formula; space group; experiment; method; computed energy gap [eV]
orthorhombic Ra3Au; No. 71; -; r2SCAN meta-GGA; 0.00
triclinic Ga2SiO5; No. 2; -; an optimally tuned hybrid with spin-orbit coupling; 6.94
KPbLaCl6; P-6; -; HSE06 hybrid DFT; 5.24
tetragonal BaSn4Te5; No. 139; -; HSE06 hybrid DFT; 0.73
ThTiO4; I41/amd; -; DD-r²SCANH with spin-orbit coupling; 6.38
h-GaTe; -; GaTe (P63/mmc): smallest direct gap = 1.45 eV (film, optical transmission); HSE06 hybrid DFT; 0.92
trigonal NaSbB6O12; No. 147; -; r²SCAN+rVV10; 5.42
orthorhombic PbLaO2Cl; No. 63; -; HSE06 hybrid DFT; 4.04